DFT results

ScAs in P63/mmc by DFT (r2SCAN) → volume 21 Å³ per atom [observed: ScAs (Fm-3m): volume 20.39 Å³/atom (diffraction)]
PbZn4S2Te3 in Cm by hybrid DFT (HSE06) → theoretical band gap 2.1 eV